Simulation summary

Q: What does r2SCAN give for CaIrIn4 [Pmma]?
A: The closest Ir–In contact distance is 2.62 angstrom and the closest Ca–Ir contact distance is 3.03 angstrom.

Task: estimate the r2SCAN result for FeU2Se5 [C2/c].
Answer: hole effective mass at 2° from the a* axis 0.23 m₀, m*_h,b 0.97 m₀ and hole effective mass m_h* at 2° from [001] 1.9 m₀

Q: What does HSE06 give for NaZnPSe4 [I-4]?
A: The calculated smallest valence-to-conduction band separation at the same k-point is 3.11 eV and the calculated band-gap energy (incl. SOC) is 2.91 eV.

Task: estimate the r2SCAN result for ZnCrPa2O8 [C2/m].
Answer: ΔE to next VB (same spin) 0.12 eV

Q: What does r2SCAN+rVV10 give for Ba6AuP2 [C2/m]?
A: The formation energy from the elements is -0.83 eV per atom.

Q: What does r2SCAN+rVV10 give for NaAc2US6 [R3]?
A: The ΔE_hull is 90 meV/atom, the cohesive energy is 5.35 eV per atom, the mass density is 5.58 g/cm^3 and the E_form (SOC) is -2.034 eV per atom.

Q: What does r2SCAN give for SmCdTl [P63/mmc] (remark: 4f moments left out)?
A: The log-log slope of magnetic moment versus volume is -2.45 and the bulk modulus B is 59.3 GPa.

Task: estimate the r2SCAN+rVV10 result for C5H16CdCl2O9P2 [P-1].
Answer: volume per atom 10.2 Å^3/atom
When it is measured, the volume is 10.71 Å³/atom (150 K, diffraction).

Task: estimate the r2SCAN result for Y2Ni3Al5 [Cmc2_1].
Answer: bare Drude plasma energy 3.42 eV, minimum unscreened ħω_p over polarizations 1.64 eV, position of the lowest plasmon resonance 15.58 eV, total solar absorptance of an opaque surface 41 %, VLT (10 nm film) 25 % and width of the photon-energy range with hyperbolic dispersion 0.00 eV

Q: What does r2SCAN+rVV10 give for AgCu2Se2 [P-3m1]?
A: The average Ag Bader charge is 0.25 e, the average Cu Bader charge is 0.39 e and the average Se Bader charge is -0.51 e.

Task: estimate the r2SCAN result for Mg3Ag12Al [P4/mmm].
Answer: DOS(E_F) 0.27 per eV per atom

Q: What does r2SCAN+rVV10 give for ThPaPu2As4 [P2/m]?
A: The volume per atom is 25.4 Å^3/atom.

Task: estimate the r2SCAN+rVV10 shifted to the HSE06 gap result for C12H13NO5 [P-1].
Answer: lowest photon energy with direct absorption coefficient α_dir ≥ 1 μm⁻¹ 3.72 eV, calculated E_onset − E_g 0.14 eV, lowest photon energy with direct absorption coefficient α_dir ≥ 10 μm⁻¹ 3.72 eV, α_dir(589 nm) 0.00 per μm and ideal solar conversion efficiency of a 0.5 micron thick PV cell without phonon-assisted absorption 0.5 %

Task: estimate the r2SCAN result for Na2PH [Cmcm].
Answer: ΔE_hull 0.0 meV/atom, cohesive energy 2.41 eV per atom and mass density 1.61 g/cm^3

Q: What does r2SCAN+rVV10 give for Na3CeTh2Te6 [C2/m]?
A: The formation energy from the elements is -1.38 eV per atom.

Q: What does r2SCAN give for YAuGa5 [P4/mmm]?
A: The average Y Bader charge is 1.54 e, the average Au Bader charge is -1.18 e and the average Ga Bader charge is -0.07 e.

Task: estimate the r2SCAN result for Ti4C2SbAs [P-6m2].
Answer: average Ti Bader charge 1.55 e, average C Bader charge -2.05 e, average Sb Bader charge -0.90 e and average As Bader charge -1.19 e

Q: What does r2SCAN give for Li8HgAl2 [R-3m]?
A: The intensity reflection coefficient at 450 nm is 25 %, the intensity reflection coefficient at 550 nm is 75 %, the intensity reflection coefficient at 633 nm is 83 % and the intensity reflection coefficient at 650 nm is 84 %.

Task: estimate the r2SCAN result for Sc4MgCu [P4/mmm].
Answer: bulk modulus 60 GPa

Task: estimate the r2SCAN+rVV10 result for ThGeTe [I4/mmm].
Answer: 6d-projected electron count per Th site in the occupied bands 2.7, 5f-projected electron count per Th site in the occupied bands 0.6, Th 5f-band center vs. E_F (occupied states) -1.87 eV, 4s-projected electron count per Ge site in the occupied bands 1.4, Ge 4s-band center vs. E_F (occupied states) -8.01 eV and 4p-projected electron count per Ge site in the occupied bands 2.6

Q: What does r2SCAN give for Nb4Rh5In [P4/mmm]?
A: The colour parameter L* is 83, the CIE 1976 a* coordinate is -1, the b* (CIELAB color) is 4 and the colour coordinate C* (CIELAB) is 4.

Task: estimate the r2SCAN result for Pd4AuIn [C2/m].
Answer: maximum ρλ over the transport axes 11.3 ×10⁻¹⁶ Ω m²

Task: estimate the r2SCAN+U+rVV10 shifted to the HSE06 gap result for Fr2NaCrCl6 [Fm-3m].
Answer: lowest photon energy with direct absorption coefficient α_dir ≥ 10 μm⁻¹ 4.32 eV, α_dir(589 nm) 0.00 per μm and ideal solar conversion efficiency of a 0.5 micron thick PV cell without phonon-assisted absorption 0.0 %

Task: estimate the r2SCAN result for BaCu2Zn [Pmmn].
Answer: intensity reflection coefficient at 450 nm 55 %, intensity reflection coefficient at 550 nm 66 %, intensity reflection coefficient at 633 nm 67 % and intensity reflection coefficient at 650 nm 68 %

Q: What does r2SCAN give for EuPdGa3 [Cmcm]?
A: The formation energy from the elements is -0.72 eV per atom.

Task: estimate the r2SCAN+rVV10 result for Ac4Ir2Se [R-3m].
Answer: calculated energy gap 0.00 eV

Task: estimate the r2SCAN result for GdY3Au4 [Pm].
Answer: volume per atom 24.0 Å^3/atom

Task: estimate the r2SCAN result for Zr2AuC [Cmcm].
Answer: imaginary part of the interband dielectric function at 3 eV 12 and imaginary part of the interband dielectric function at 5 eV 9.3

Q: What does r2SCAN+U give for NaCrVO5 [C2/c]?
A: The calculated energy gap is 0.13 eV.

Q: What does r2SCAN+rVV10 give for Hg3PuTe2F6 [C2/m]?
A: The Pu atomic magnetic moment μ(Pu) is 3.53 μB.

Q: What does r2SCAN give for CaLa3VO8 [Cmcm]?
A: The electric field gradient V_zz at Ca is -1.32 ×10²¹ V/m², the asymmetry parameter η of the Ca EFG tensor is 0.25, the magnitude of C_Q(Ca) is 1.30 MHz, the Ca NQR frequency ν_NQR (highest line) is 0.277 MHz, the electric field gradient V_zz at V is 2.84 ×10²¹ V/m² and the asymmetry parameter η of the V EFG tensor is 0.39.

Q: What does r2SCAN+rVV10 give for AgCu2GaTe4 [I-42m]?
A: The Re ε_r at 633 nm wavelength is 1.4 and the imaginary permittivity ε″ at 633 nm is 1.0.